Computed values

Q: What does r²SCAN+rVV10 give for TlSbO3 (P-31c)?
A: The lowest zone-centre optical mode frequency is 28 1/cm, the highest optical phonon frequency for q → 0 including the nonanalytic term is 663 1/cm and the lowest principal value of static εr is 10.27.

Task: estimate the r²SCAN+rVV10 result for molybdenum sulfide selenide (Cm, #8).
Answer: formation energy from the elements -0.87 eV per atom

Task: estimate the r²SCAN+rVV10 result for Ba₂GeP (Pnma, #62).
Answer: spin polarization P of the electric current (P < 0 for minority spin) 0.0 %, root mean square Fermi velocity 3.17 10⁵ m/s, ħω_p (minimum over directions) 0.55 eV, resistivity–mean free path product 58.4 10⁻¹⁶ Ω m², resistivity–mean free path product along the most favorable axis 28.3 10⁻¹⁶ Ω m² and resistivity–mean free path product along the least favorable axis 432.5 10⁻¹⁶ Ω m²

Q: What does r²SCAN+rVV10 give for Hg₂InSe₃I (P1, #1)?
A: The cell volume per atom is 30.7 Å3/atom.

Q: What does r²SCAN+rVV10 give for ScTeCl (Cmcm, #63)?
A: The calculated density is 4.16 g/cc, the E_hull (compound itself excluded from the hull) is 38 meV per atom and the cohesive energy of the solid is 4.56 eV per atom.

Task: estimate the r2SCAN result for Na₂ZnSiS₄ (I4̄, #82).
Answer: formation energy from the elements -1.12 eV per atom

Q: What does r2SCAN give for LuRu₂P₂ (I4/mmm, #139)?
A: The cell volume per atom is 15.1 Å3/atom.

Q: What does vdW-DF3-opt2 give for Cs₂AgBr₄ (I4/mmm, #139)?
A: The cell volume per atom is 36.1 Å3/atom.

Task: estimate the r2SCAN result for Rh2SbTe2 (P63/mmc).
Answer: formation energy from the elements -0.45 eV per atom

Task: estimate the PBEsol result for Pd₂CuGa (I4/mmm, #139).
Answer: formation energy from the elements -0.51 eV per atom

Task: estimate the r2SCAN result for Pd₃H₄ (Pm3̄m, #221).
Answer: magnetic moment per atom 0.00 Bohr magnetons per atom

Q: What does r²SCAN+rVV10 give for Ba₃HfS₅ (I4/mcm, #140)?
A: The calculated density is 4.82 g/cc, the E_hull (compound itself excluded from the hull) is 38 meV per atom and the cohesive energy of the solid is 5.47 eV per atom.

Q: What does HSE06 give for RbBi(IO3)4 (Cc)?
A: The calculated Eg is 4.45 eV.

Q: What does r²SCAN+rVV10 give for KBr₂Cl (P4/mmm, #123)?
A: The E_hull (compound itself excluded from the hull) is 66 meV per atom.

Task: estimate the r²SCAN+rVV10 result for Ba₂AgF₇ (P1̄, #2).
Answer: cell volume per atom 15.9 Å3/atom

Q: What does r²SCAN+rVV10 give for KCoC₄O₄ (R3, #146)?
A: The cell volume per atom is 19.9 Å3/atom.
In experiments on KCoC4O4 (C2/c), the volume is 17.84 Å³/atom (diffraction).

Q: What does HSE06 give for AsTeI (P2₁/m, #11)?
A: The calculated Eg is 1.32 eV.

Q: What does r²SCAN+rVV10 give for antimony telluroiodide (C2/m, #12)?
A: The formation energy from the elements is -0.26 eV per atom.
Measurements on it find a formation enthalpy of -55.9 kJ/mol (at 298 K, by electromotive force measurements).

Task: estimate the r²SCAN+rVV10 result for NaCdO(OH) (Cmcm, #63).
Answer: formation energy from the elements -1.35 eV per atom

Task: estimate the r²SCAN+D4 result for tetradymite (Bi₂Te₂S).
Answer: calculated density 7.26 g/cc
In the lab, it shows a density of 7.5 g/cm³ (tetradymite, natural mineral).

Task: estimate the r²SCAN+D4 result for (C₄H₅O₂N₃)(NH₃) (P1, #1).
Answer: cell volume per atom 8.6 Å3/atom

Q: What does r²SCAN+rVV10 give for InGa₂AsP₂ (Imm2, #44)?
A: The magnetic moment per atom is 0.00 Bohr magnetons per atom.

Q: What does r2SCAN give for perovskite praseodymium cobaltite (Pnma, #62) (spin polarisation off) (remark: 4f levels left out)?
A: The calculated minimum direct band gap is 0.69 eV.

Q: What does r²SCAN+rVV10 with independent particles and HSE06's gap give for LiAg3Te4 (Pnma)?
A: The IPA optical dielectric constant is 14.59, the polarization anisotropy of the absorption onset is 0.34 eV, the theoretical maximum solar cell efficiency for a film 30 nm thick is 16.9 % and the abs. coeff. (589 nm) is 54.09 per μm.

Task: estimate the r²SCAN+D4 result for diselenium dichloride (P2/c, #13).
Answer: formation energy from the elements -0.26 eV per atom

Q: What does r2SCAN give for PbInBr₃ (Cmcm, #63)?
A: The CBM effective mass is 0.46 mₑ.

Task: estimate the PBEsol result for YC₄ (Cmcm, #63).
Answer: Allen–Dynes logarithmic average frequency 40.2 meV, London magnetic penetration depth of the defect-free crystal 60 nm, intrinsic coherence length ξ0 2498 nm and product λ⟨ω²⟩ of EPC constant and mean square phonon frequency 1826 meV²

Q: What does HSE06 give for sodium hydrogen selenide (R3m, #160)?
A: The calculated Eg is 3.61 eV.

Task: estimate the PBEsol result for YPd₂Ge₂ (I4/mmm, #139).
Answer: PBEsol orientation-averaged coefficient of linear thermal expansion α at 300 K in the full quasiharmonic approximation 13.6 10⁻⁶/K and fraction of the positive expansion contribution compensated by NTE modes (mode Grüneisen parameter γi < 0) at 300 K, calculated with PBEsol 0.0 %

Task: estimate the rev-vdW-DF2 result for lead(IV) iodide (R3̄m, #166).
Answer: formation energy from the elements -0.28 eV per atom

Task: estimate the r2SCAN result for ZnBe₃Te₄ (I4̄2m, #121).
Answer: calculated density 5.21 g/cc, E_hull (compound itself excluded from the hull) 10 meV per atom and cohesive energy of the solid 3.22 eV per atom

Task: estimate the Boltzmann equation in r²SCAN result for NaReN₂ (R3m, #160) (temperature: 300).
Answer: direction-averaged lattice contribution to the thermal conductivity at 300 K from Boltzmann transport theory at the r2SCAN level 67.36 W m⁻¹ K⁻¹ and relative coherence contribution to the lattice thermal conductivity at 300 K (BTE, r2SCAN) 0.0 %